Q: What does GGA-PBEsol give for kyanite (Al2SiO5) (P-1) (at 4.5 GPa)?
A: The electron band mass is 0.41 m_e.

Task: estimate the r²SCAN result for potassium bismuth sulfide (KBiS2) (Cmmm) (P2/m ordering, 67% unlike pairs).
Answer: E − E(R-3m ordering) 273.2 meV atom⁻¹

Task: estimate the GGA-PBEsol result for B2 HgLa (biaxially strained by +3% in the (001) plane, cell otherwise fixed).
Answer: frequency of the lowest Γ-point optical mode (negative values denote imaginary frequencies) 64.51 cm⁻¹

Q: What does revPBE give for intermetallic MnCo3 (P4/mmm) (-1% equibiaxial strain in (001))?
A: The magnetization M is 2.16 μB/atom.
When unstrained Co0.75Mn0.25 (alloy, Fm-3m) is measured, the saturation moment per atom is 0.5 μB (magnetisation).